- tetragonal Mo1 Nb2 Zn1 (P4/mmm), point defect Cu(Zn), with 10% copper: GGA-PBEsol DOS within ~0.4 eV of E_F 0.583 states/eV per atom
- orthorhombic ordered In₀.₅Al₀.₅N(010) surface (Pna2₁), 6.6 Å thick film: HSE mean nearest-neighbor separation 1.890 angstrom, slab thickness between the outermost nuclei 5.257 angstrom, minimum atomic pair distance r_min 1.779 angstrom
- orthorhombic Ir2 Si2 Sr1 (Fmmm): BLYP DOS within ~0.4 eV of E_F 0.279 states/eV per atom
- fluorite-type PtAl₂, point defect Cu(Al), site fraction 1/16: r²SCAN+SOC DOS within ~0.4 eV of E_F 0.383 states/eV per atom
- MgCd2Hg4Te7 (P1), Al substituting for Cd (site 2 of 2), 1 in 4: DFT-LDA (remark: doubtful: it includes the strain energy of another functional's geometry) substitutional energy 0.41 eV
- Te2SeSO8 (Cm): DSH photon energy at which the absorption coefficient reaches 10 μm⁻¹ 5.226 eV, 589 nm reflectivity 10.99 %, n at 589 nm 1.992, 589 nm extinction coefficient 0.000, n at 193 nm 2.285, 193 nm extinction coefficient 0.881
- monoclinic Cr1 P1 S4 (C2/m): M06-2X maximum local spin moment 3.161 Bohr magnetons [observed: ordered moment = 2.8 μB (for Cr, 3 K, neutron powder diffraction)]
- cubic As1 Cu3 S4 (P-43m): optB88-vdW DOS within ~0.4 eV of E_F 0.356 states/eV per atom
- Ga6Al2P4SbAs3 (Cm): PET-OMat-S (machine-learned potential) V/N 23.0 A^3/atom
- Cs2PbCrCl6 (I4/m): PBEsol+DMFT largest lasting magnetic moment of any d shell in the paramagnetic regime 3.862 Bohr magnetons, maximum equal-time d-shell moment 3.922 Bohr magnetons
- orthorhombic Cu1 O1 Y3(100) surface (Cmcm), 7.1 Å thick film: GGA-PBEsol surface energy per unit area 1.27 J/m²
- cubic Al3 V2(001) surface (P4₁32), 11.6 Å thick film: HSE DOS within ~0.2 eV of E_F 0.409 states/eV per atom